{"formula": "Ba2ZnHfS5", "sg": "No. 36", "case": "at a temperature of 300 K", "xc": "r2SCAN+rVV10", "lattice contribution to the thermal conductivity [W/m·K]": 1.8, "phonon thermal conductivity of the isotopically pure crystal [W/m·K]": 1.8, "lattice thermal conductivity κL for 100 nm grains [W/m·K]": 1.3, "phonon thermal diffusivity Dph [mm²/s]": 1.2, "isochoric volumetric heat capacity [MJ/(m³ K)]": 1.57, "mode-heat-capacity-weighted average anharmonic linewidth as a percentage of frequency": 3.1}
{"formula": "GdVO4", "sg": "No. 125", "case": "at a temperature of 300 K", "experiment": "GdVO4 (I41/amd): thermal conductivity 8.5 W/(m K) (in the basal plane, 295 K, quasi-one-dimensional flash method); GdVO4 (zircon, I41/amd): thermal conductivity 12.3 W/(m K) (single crystal, along c, 300 K, undoped)", "xc": "DFT-r2SCAN", "lattice thermal conductivity along the a axis [W/m·K]": 6.1, "lattice thermal conductivity κl in the b direction [W/m·K]": 6.1, "LTC along the c-axis [W/m·K]": 7.6}
{"formula": "monazite-type BiPO4", "case": "at a temperature of 300 K", "xc": "DFT-r2SCAN", "lattice thermal conductivity along the a axis [W/m·K]": 1.7, "lattice thermal conductivity κl in the b direction [W/m·K]": 1.4, "LTC along the c-axis [W/m·K]": 1.6}
{"formula": "Fe5Al8", "sg": "I-43m", "case": "at 600 K", "xc": "DFT-r2SCAN", "remark": "metallic, and in good metals electrons carry most of the heat; the lattice part leaves out scattering by electrons, so may be too high", "lattice contribution to the thermal conductivity [W/m·K]": 1.5, "phonon thermal conductivity of the isotopically pure crystal [W/m·K]": 1.5, "lattice thermal conductivity κL for 100 nm grains [W/m·K]": 1.4, "phonon thermal diffusivity Dph [mm²/s]": 0.48, "isochoric volumetric heat capacity [MJ/(m³ K)]": 3.04, "mode-heat-capacity-weighted average anharmonic linewidth as a percentage of frequency": 6.6}